Formula  Symmetry  measured  Method  Remark  Result
niobium oxide dibromide  C2, no. 5  -  r2SCAN+rVV10  -  calculated Eg (direct) 1.24 eV
Sm2VO4(PO4)  C2/m  -  r2SCAN meta-GGA  4f levels left out  calculated Eg (direct) 3.56 eV
Mo2WSe4S2  Amm2, no. 38  -  HSE06 hybrid DFT  -  calculated Eg (direct) 1.94 eV
Rb2Hg3Sn2F12  C2/m  -  HSE06 hybrid DFT  -  calculated Eg (direct) 3.49 eV
AlZnRbP2  P3m1, no. 156  -  r2SCAN meta-GGA  -  calculated Eg (direct) 1.56 eV
Cs2SeF6  P-3m1, no. 164  -  HSE06 hybrid DFT  -  calculated Eg (direct) 5.73 eV
Tl2Sr2(CO3)3  I213  -  HSE06 hybrid DFT  -  calculated Eg (direct) 4.85 eV; calculated band gap with SOC 4.56 eV
RbNbB2O6  Pmn21  -  HSE06 hybrid DFT  -  calculated Eg (direct) 5.08 eV
LiK3I4  R3m, no. 160  -  HSE06 hybrid DFT  -  calculated Eg (direct) 5.00 eV
Ga2MgTe2Se2  P1, no. 1  -  HSE06 hybrid DFT  -  calculated Eg (direct) 2.49 eV
UCd3O6  P21/c, no. 14  -  HSE06 hybrid DFT  -  calculated Eg (direct) 3.58 eV; calculated band gap with SOC 3.31 eV
BiLaO2Te  P4/nmm, no. 129  -  HSE06 hybrid DFT  -  calculated Eg (direct) 1.37 eV
cotunnite-type CaCl2  Pnma  CaCl2 (Pnnm): band gap = 10.5 eV (single crystal, XPS and quantum yield)  HSE06 hybrid DFT  -  calculated Eg (direct) 6.58 eV
AuMnCsTe2  Cmme, no. 67  -  HSE06 hybrid DFT  -  calculated Eg (direct) 2.51 eV
YLaBr6  R3, no. 146  -  HSE06 hybrid DFT  -  calculated Eg (direct) 5.27 eV
NaCl-type lithium bromide  -  band gap = 7.6 eV  HSE06 hybrid DFT  -  calculated Eg (direct) 6.21 eV
ScCd2SbO6  R3, no. 146  -  HSE06 hybrid DFT  -  calculated Eg (direct) 3.58 eV; calculated density 6.40 g cm⁻³
In3ScO6  R3, no. 146  -  HSE06 hybrid DFT  -  calculated Eg (direct) 3.86 eV; calculated density 6.48 g cm⁻³; energy above the lowest-energy combination of other phases 40 meV/atom
Sr2H2IBr  P4/nmm, no. 129  -  r2SCAN+rVV10  -  calculated Eg (direct) 3.88 eV
YRbO2  R-3m, no. 166  -  HSE06 hybrid DFT  -  calculated Eg (direct) 5.34 eV
BaPb2P2  P63/mmc  -  HSE06 hybrid DFT  -  calculated Eg (direct) 0.48 eV
sodium disilicate  Ccc2, no. 37  -  r2SCAN+rVV10  -  calculated Eg (direct) 5.09 eV
MnSbTe2I  P3m1  -  HSE06 hybrid DFT  -  calculated Eg (direct) 1.39 eV
AlGeP  Imm2, no. 44  -  HSE06 hybrid DFT  -  calculated Eg (direct) 1.81 eV; calculated density 3.37 g cm⁻³; energy above the lowest-energy combination of other phases 121 meV/atom
LiGaH4  P2/c  -  HSE06 hybrid DFT  -  calculated Eg (direct) 5.37 eV
aluminium arsenate  I41md, no. 109  -  HSE06 hybrid DFT  -  calculated Eg (direct) 2.90 eV
UBeO4  Cmcm, no. 63  -  HSE06 hybrid DFT  -  calculated Eg (direct) 3.74 eV
CsHBr2  Immm, no. 71  -  HSE06 hybrid DFT  -  calculated Eg (direct) 5.66 eV
AlGaTe3  Cc, no. 9  -  HSE06 hybrid DFT  -  calculated Eg (direct) 1.92 eV; calculated band gap with SOC 1.53 eV
ScI2Cl  C2/m  -  HSE06 hybrid DFT  -  calculated Eg (direct) 3.07 eV
platinum diiodide  Pnma, no. 62  -  HSE06 hybrid DFT  -  calculated Eg (direct) 2.18 eV
MgSnN2  Pmc21  MgSnN2 (alloy, Fm-3m): band gap = 2.3 eV  HSE06 hybrid DFT  -  calculated Eg (direct) 2.17 eV; calculated density 5.15 g cm⁻³; energy above the lowest-energy combination of other phases -30 meV/atom